DFT results

We ran PET-OMAD-S (machine-learned potential) on Nb3MoSi8 (space group P2/m) and found that its volume is 14.1 Å³/atom. When GeSi3 (space group Fmm2) (-1.5% uniaxial strain along [001]) is calculated with PBE, the volume is 22.3 Å³/atom. We ran PBE+U on HfZrO<sub>4</sub> (space group P-4m2) and found that its volume is 11.5 Å³/atom. When double perovskite LiSr<sub>2</sub>ReO<sub>6</sub> (space group Fm-3m) (+3% [111] uniaxial strain) is calculated with r2SCAN+SOC, the volume is 12.3 Å³/atom. When Fe<sub>2</sub>PtNi (space group P2/m) (biaxially strained by -0.75% in the (001) plane) is calculated with PET-OMat-S (machine-learned potential), the volume is 12.6 Å³/atom. When Ba<sub>2</sub>TiSnO<sub>6</sub> (space group P4/mmm) is calculated with PBE, the volume is 13.8 Å³/atom. We ran MACE-MPA-0 (machine-learned potential) on Ti<sub>3</sub>Co<sub>2</sub>Al<sub>2</sub> (space group C2/m) (biaxially strained by -0.75% in the (001) plane) and found that its volume is 14.2 Å³/atom. We ran MACE-MPA-0 (machine-learned potential) on ZnSn<sub>3</sub>S<sub>4</sub> (space group R-3m) and found that its volume is 22.8 Å³/atom. When trigonal Se (biaxially strained by -3.6% in the (10-10) plane) is calculated with PBE+D3(BJ), the volume is 24.0 Å³/atom. In experiments on unstrained Se (P3221), the volume is 27.10 Å³/atom (diffraction). We ran PBE on Be2Cr2Co (space group Pnnm) and found that its volume is 9.9 Å³/atom. We ran LDA on TiPtSi (space group F-43m) (16 GPa) and found that its volume is 15.2 Å³/atom. When In6Sb5N (space group P31m) (-3.6% biaxial strain in the (0001) plane) is calculated with PET-OMAD-S (machine-learned potential), the volume is 28.9 Å³/atom. We ran PET-MAD-S 1.6+D3(BJ) (machine-learned potential) on GeSi<sub>4</sub>C<sub>5</sub> (space group P3m1) (biaxially strained by +0.5% in the (0001) plane) and found that its volume is 10.6 Å³/atom. When Pb<sub>2</sub>TiSnO<sub>6</sub> (space group P4/mmm) (12 GPa) is calculated with PBEsol, the volume is 12.1 Å³/atom. When hexagonal CdTe (space group P6<sub>3</sub>mc) (+0.5% [1-100] uniaxial strain) is calculated with SevenNet-0 (machine-learned potential), the volume is 36.5 Å³/atom. When unstrained CdTe (F-43m) is measured, the volume is 34.01 Å³/atom (diffraction). We ran Stillinger-Weber (force field) on sphalerite (ZnS) (+0.8% [111] uniaxial strain) and found that its volume is 19.8 Å³/atom. Experimentally, unstrained ZnS (F-43m) has a volume of 20.51 Å³/atom (diffraction). When cubic perovskite SrFeO<sub>3</sub> (collinear AFM, moments changing sign from one (110) plane to the next) is calculated with PBEsol, the volume is 11.1 Å³/atom. We ran MACE-MPA-0 (machine-learned potential) on TiVO<sub>4</sub> (space group Pmc2<sub>1</sub>) and found that its volume is 17.0 Å³/atom. When Al2NiCu (space group Fm-3m) is calculated with PBE, the volume is 12.6 Å³/atom. We ran PBE on K<sub>2</sub>NbCl<sub>3</sub>Br<sub>3</sub> (space group R3m) and found that its volume is 31.4 Å³/atom. When Ta3Co2NiSi3 (space group P3m1) is calculated with PET-OMat-S (machine-learned potential), the volume is 15.2 Å³/atom. When ScTe (space group Fm-3m) is calculated with PET-MAD-S 1.6 (machine-learned potential), the volume is 25.4 Å³/atom. As measured, ScTe (P63/mmc) has a volume of 24.71 Å³/atom (293 K, diffraction). When Hf<sub>2</sub>NbMoN<sub>4</sub> (space group P-6m2) is calculated with PET-OMAD-S (machine-learned potential), the volume is 10.7 Å³/atom. We ran LDA on TiTaSi2 (space group Pmmm) and found that its volume is 14.6 Å³/atom. When Pb<sub>2</sub>HfTiO<sub>6</sub> (space group P4mm) (biaxially strained by -0.75% in the (100) plane) is calculated with PBE, the volume is 13.7 Å³/atom. We ran SevenNet-l3i5 (machine-learned potential) on orthorhombic perovskite MgGeO<sub>3</sub> and found that its volume is 9.6 Å³/atom. When MgGeO3 (C2/c) is measured, the volume is 10.88 Å³/atom (293 K, diffraction). We ran PET-MAD-S 1.6 (machine-learned potential) on IrPtSi<sub>2</sub> (space group P2<sub>1</sub>/m) (biaxially strained by +1% in the (010) plane) and found that its volume is 14.9 Å³/atom. When perovskite RbMnF<sub>3</sub> (space group Pm-3m) (biaxially strained by +2% in the (001) plane) is calculated with CHGNet 0.3.0 (machine-learned potential), the volume is 16.3 Å³/atom. We ran SevenNet-0 (machine-learned potential) on FeNi<sub>5</sub>O<sub>6</sub> (space group C2/m) (biaxially strained by +1% in the (001) plane) (remark: not the ground state) and found that its volume is 9.7 Å³/atom. We ran r²SCAN on cubic V<sub>3</sub>Si and found that its volume is 12.8 Å³/atom. In experiments on V3Si (Pm-3n), the volume is 13.03 Å³/atom (diffraction). When PtSn<sub>4</sub> (space group Ccce) (-3% [001] uniaxial strain) is calculated with PBEsol, the volume is 23.2 Å³/atom. Experiment gives unstrained PtSn4 (Ccce) a volume of 23.39 Å³/atom (diffraction). When Ba2OsAlS6 (space group Fm-3m) is calculated with TPSS, the volume is 21.6 Å³/atom.